Q: What does PBE+rVV10L give for hcp Ag (space group P63/mmc) (+1% uniaxial strain along [1-100])?
A: The density of states N(E) averaged over approximately E<sub>F</sub> ± 0.2 eV is 0.288 states/eV per atom, the mean Fermi speed is 12.94 10⁵ m/s, the free-carrier plasma energy averaged over all directions is 9.076 eV and the bulk resistivity × MFP, directional mean is 8.252 10⁻¹⁶ Ω m².
In the lab, unstrained Ag (Fm-3m) shows a plasma energy of 9 eV (approximate, Drude plasma energy).

Task: estimate the DFT (r2SCAN) result for RhPtTi<sub>2</sub> (space group P4/mmm).
Answer: density of states N(E) averaged over approximately E<sub>F</sub> ± 0.2 eV 1.118 states/eV per atom and mean Fermi speed 3.540 10⁵ m/s

Task: estimate the DFT (PBEsol) result for chromium monoboride (space group I4<sub>1</sub>/amd) (same cell size and shape as WB).
Answer: density of states N(E) averaged over approximately E<sub>F</sub> ± 0.2 eV 0.822 states/eV per atom

Task: estimate the DFT (PBE) result for bcc tungsten ((001)-plane biaxial strain: -2%).
Answer: density of states N(E) averaged over approximately E<sub>F</sub> ± 0.2 eV 0.459 states/eV per atom, mean Fermi speed 8.228 10⁵ m/s, E<sub>strained</sub> − E<sub>unstrained</sub> 24.25 meV per atom, average in-plane normal stress (+ tensile, − compressive) -12.02 GPa, free-carrier plasma energy averaged over all directions 8.073 eV and in-plane Drude plasma frequency 8.126 eV
Measurements on unstrained W (Im-3m) find a plasma energy of 6.41 eV (Drude fit by eye to infrared optical constants) and a plasma energy of 6.4 eV.

Task: estimate the PW91 result for MgAu<sub>2</sub> (space group Fd-3m).
Answer: density of states N(E) averaged over approximately E<sub>F</sub> ± 0.2 eV 0.420 states/eV per atom

Q: What does DFT (PBEsol) give for A15 V<sub>3</sub>Co (remark: doubtful)?
A: The density of states N(E) averaged over approximately E<sub>F</sub> ± 0.2 eV is 0.751 states/eV per atom.

Task: estimate the DFT (r2SCAN) result for Zr<sub>2</sub>CN (space group R-3m).
Answer: density of states N(E) averaged over approximately E<sub>F</sub> ± 0.2 eV 0.245 states/eV per atom and mean Fermi speed 8.542 10⁵ m/s

Q: What does DFT (PBE) give for WTaC<sub>2</sub> (space group Imm2) (same cell size and shape as WMoC<sub>2</sub>)?
A: The density of states N(E) averaged over approximately E<sub>F</sub> ± 0.2 eV is 0.555 states/eV per atom and the mean Fermi speed is 3.449 10⁵ m/s.

Q: What does DFT (PBEsol) give for NbW<sub>3</sub> (space group P4/mmm)?
A: The density of states N(E) averaged over approximately E<sub>F</sub> ± 0.2 eV is 0.378 states/eV per atom, the mean Fermi speed is 7.892 10⁵ m/s, the shear modulus (VRH average) is 129.3 GPa, the E<sub>VRH</sub> is 337.3 GPa, the elastic modulus C<sub>11</sub> is 453.2 GPa and the elastic modulus C<sub>12</sub> is 223.1 GPa.

Q: What does PW91 give for CoCuGa<sub>2</sub> (space group Fm-3m)?
A: The density of states N(E) averaged over approximately E<sub>F</sub> ± 0.2 eV is 0.513 states/eV per atom and the mean Fermi speed is 5.788 10⁵ m/s.

Q: What does DFT (LDA) give for ThCr2Si2-type SrCo<sub>2</sub>Si<sub>2</sub> (space group I4/mmm)?
A: The density of states N(E) averaged over approximately E<sub>F</sub> ± 0.2 eV is 0.419 states/eV per atom.

Q: What does DFT (PBEsol) give for Pt<sub>3</sub>Ir (space group P-6m2) (same cell size and shape as Ru<sub>3</sub>Ir)?
A: The density of states N(E) averaged over approximately E<sub>F</sub> ± 0.2 eV is 1.515 states/eV per atom, the mean Fermi speed is 3.377 10⁵ m/s, the free-carrier plasma energy averaged over all directions is 7.325 eV, the in-plane Drude plasma frequency is 7.403 eV, the Drude plasma frequency for light polarized along c is 7.166 eV and the bulk resistivity × MFP, directional mean is 4.705 10⁻¹⁶ Ω m².

Q: What does DFT (PBEsol) give for PtCoO<sub>2</sub> delafossite ((0001)-plane biaxial strain: +4.5%) (remark: doubtful)?
A: The density of states N(E) averaged over approximately E<sub>F</sub> ± 0.2 eV is 0.126 states/eV per atom, the Drude plasma frequency for light polarized along c is 0.041 eV, the bulk resistivity × MFP, directional mean is 22.92 10⁻¹⁶ Ω m² and the product of resistivity and electron mean free path along the c direction is 266500 10⁻¹⁶ Ω m².

Task: estimate the DFT (PBE) result for AlB2-type zirconium diboride (space group P6/mmm) ((10-10)-plane biaxial strain: +0.5%).
Answer: density of states N(E) averaged over approximately E<sub>F</sub> ± 0.2 eV 0.103 states/eV per atom

Task: estimate the DFT (r2SCAN) result for Ti<sub>2</sub>TaC<sub>3</sub> (space group P-3m1).
Answer: density of states N(E) averaged over approximately E<sub>F</sub> ± 0.2 eV 0.240 states/eV per atom, free-carrier plasma energy averaged over all directions 5.427 eV, in-plane Drude plasma frequency 5.320 eV, Drude plasma frequency for light polarized along c 5.636 eV, bulk resistivity × MFP, directional mean 11.93 10⁻¹⁶ Ω m² and in-plane ρ<sub>0</sub> × λ (⊥ c) 12.45 10⁻¹⁶ Ω m²

Task: estimate the DFT (PBEsol) result for lithium (space group Im-3m) (P = 1 GPa).
Answer: density of states N(E) averaged over approximately E<sub>F</sub> ± 0.2 eV 0.473 states/eV per atom, mean Fermi speed 8.320 10⁵ m/s, free-carrier plasma energy averaged over all directions 6.864 eV and bulk resistivity × MFP, directional mean 9.015 10⁻¹⁶ Ω m²
When Li (Im-3m) at ambient pressure is measured, the plasma energy is 6.4 eV (by fitting optical data).

Q: What does DFT (LDA) give for HfMoC (space group P3m1)?
A: The density of states N(E) averaged over approximately E<sub>F</sub> ± 0.2 eV is 0.689 states/eV per atom and the mean Fermi speed is 2.245 10⁵ m/s.

Q: What does DFT (PBEsol) give for Hf2Si (space group I4/mcm) (on the lattice of Ta2Si)?
A: The density of states N(E) averaged over approximately E<sub>F</sub> ± 0.2 eV is 0.406 states/eV per atom, the free-carrier plasma energy averaged over all directions is 4.152 eV, the in-plane Drude plasma frequency is 3.665 eV, the Drude plasma frequency for light polarized along c is 4.984 eV, the bulk resistivity × MFP, directional mean is 15.06 10⁻¹⁶ Ω m² and the in-plane ρ<sub>0</sub> × λ (⊥ c) is 17.42 10⁻¹⁶ Ω m².

Q: What does DFT (r2SCAN) give for H-phase Ti<sub>2</sub>CS ((0001) in-plane biaxial strain of +2%, no out-of-plane cell relaxation)?
A: The density of states N(E) averaged over approximately E<sub>F</sub> ± 0.2 eV is 0.286 states/eV per atom, the E<sub>strained</sub> − E<sub>unstrained</sub> is 13.56 meV per atom and the average in-plane normal stress (+ tensile, − compressive) is 8.311 GPa.

Task: estimate the DFT (LDA) result for Hf<sub>2</sub>VN<sub>3</sub> (space group P-3m1) (remark: doubtful).
Answer: density of states N(E) averaged over approximately E<sub>F</sub> ± 0.2 eV 0.452 states/eV per atom

Task: estimate the PBEsol+SOC result for Zr2CB (space group P-3m1) (on the lattice of Zr2CN).
Answer: density of states N(E) averaged over approximately E<sub>F</sub> ± 0.2 eV 0.465 states/eV per atom and mean Fermi speed 4.455 10⁵ m/s

Q: What does DFT (PBE) give for MoRuNiAl (space group P4mm)?
A: The density of states N(E) averaged over approximately E<sub>F</sub> ± 0.2 eV is 0.732 states/eV per atom and the mean Fermi speed is 3.680 10⁵ m/s.

Task: estimate the DFT (PBE) result for CsCl-type AuZn.
Answer: density of states N(E) averaged over approximately E<sub>F</sub> ± 0.2 eV 0.237 states/eV per atom and mean Fermi speed 14.93 10⁵ m/s

Q: What does DFT (PBEsol) give for dhcp lanthanum?
A: The density of states N(E) averaged over approximately E<sub>F</sub> ± 0.2 eV is 1.497 states/eV per atom, the shear modulus (VRH average) is 18.75 GPa, the E<sub>VRH</sub> is 45.79 GPa, the elastic modulus C<sub>11</sub> is 55.56 GPa, the elastic modulus C<sub>12</sub> is 17.93 GPa and the elastic modulus C<sub>13</sub> is 9.11 GPa.
Experiment gives it a shear modulus of 14.3 GPa (4-layer polytype, CRC handbook value) and a Young's modulus of 38.4 GPa (low reliability).